DFT results

Compound & Space group & Case & Method & Remark & Mean atomic volume [Å3/atom] & expt. \\
\hline
Al$_4$Cu$_3$Ru & P4/mmm, #123 & - & optB86b-vdW & - & 13.2 & - \\
ditantalum hydride (Ta$_2$H) & I4$_1$/amd, #141 & - & DFT-HSE06 & - & 12.7 & - \\
Ba$_3$As$_2$P$_4$N$_8$O$_6$ & P$\bar{1}$, #2 & -1.2% uniaxial strain along [001] & MACE-MPA-0 (machine-learned potential) & - & 13.9 & - \\
ordered Cd$_{0.5}$Hg$_{0.5}$Se & Cm, #8 & - & PET-MAD-S 1.6 (machine-learned potential) & - & 29.3 & - \\
AlMoTi$_2$ & P4/mmm, #123 & - & DFT (LDA) & - & 15.2 & - \\
PbMn$_2$ & P6$_3$/mmc, #194 & - & DFT-PBEsol & - & 16.4 & - \\
ordered Ag$_2$SnSTe$_{1.5}$Se$_{0.5}$ & P1, #1 & - & DFT-PBEsol & - & 28.2 & - \\
GaIrHfMg & F$\bar{4}$3m, #216 & - & rSCAN & - & 16.2 & - \\
ordered MgHf$_{0.5}$Ti$_{0.5}$O$_3$ & R3, #146 & -0.75% uniaxial strain along [0001] & DFT-PBEsol & - & 10.7 & - \\
AgPd$_3$ & Pm$\bar{3}$m, #221 & - & rev-vdW-DF2 & - & 15.6 & - \\
GaAgCaSe$_2$S & P1, #1 & - & PET-OMat-S (machine-learned potential) & - & 25.2 & - \\
Hf2Pd3Ag & P4mm & -0.5% uniaxial strain along [001] & BEEF-vdW & - & 17.8 & - \\
YLuV$_{2}$Se$_{8}$ & #82 & -0.75% biaxial strain in the (001) plane & PET-MAD-S 1.6 (machine-learned potential) & - & 24.5 & - \\
Zn2Sn2BiP2As & C2 & - & DFT-r2SCAN & - & 25.9 & - \\
ordered Y$_3$Al$_{0.5}$Ga$_{0.5}$Se$_2$ & C2/m, #12 & +1.5% biaxial strain in the (001) plane & DFT (LDA) & - & 23.4 & - \\
V$_3$ScO$_6$ & R3, #146 & - & DFT-r2SCAN & - & 10.4 & - \\
Ga$_6$ScMg & P4/mmm, #123 & - & MACE-MPA-0 (machine-learned potential) & - & 18.1 & - \\
AuAg$_2$Ta$_3$ & C2/m, #12 & - & DFT-PBEsol & - & 16.9 & - \\
Mg2Cd2STe3 & Cm & at 1.5 GPa & PET-OMAD-S (machine-learned potential) & - & 29.9 & - \\
Pt$_2$Zr & Immm, #71 & - & DFT-PBEsol & - & 17.1 & - \\
C15 Co$_2$Ti & Fd$\bar{3}$m, #227 & +1% biaxial strain in the (110) plane & DFT-r2SCAN & - & 12.0 & unstrained Co2Ti (Fd-3m): volume 12.55 Å³/atom (diffraction) \\
In4P2AsSb & P3m1 & at 1 GPa & DFT-PBEsol & - & 27.8 & - \\
MoNbTa & Imma, #74 & - & DFT-PBEsol & - & 17.4 & - \\
Ta$_2$P$_3$ & P$\bar{6}$m2, #187 & - & DFT-HSE06 & - & 16.7 & - \\
Au & Fm-3m & -3% uniaxial strain along [001] & WC & doubtful: the k-mesh, or the interpolation on it, may be too coarse & 17.1 & unstrained Au (Fm-3m): volume 16.88 Å³/atom (293 K, diffraction) \\
InScYN$_3$ & Imm2, #44 & - & DFT-PBEsol & - & 12.7 & - \\
Zr$_2$VSe$_5$S & Cm, #8 & - & r²SCAN+D3(BJ) & - & 23.4 & - \\
NbBiBa$_2$O$_6$ & R$\bar{3}$, #148 & -1% biaxial strain in the (0001) plane & DFT-PBEsol & - & 15.4 & - \\
Ga$_2$InBAs$_4$ & Pm, #6 & - & HISS & - & 21.3 & - \\
CuNa$_2$KO$_2$ & I4/mmm, #139 & - & DFT-r2SCAN & - & 16.2 & - \\
BaPt3Ag2 & P6/mmm & - & vdW-DF2 & - & 23.2 & - \\
TaRu5 & P-62m & - & OFR2 & - & 14.1 & - \\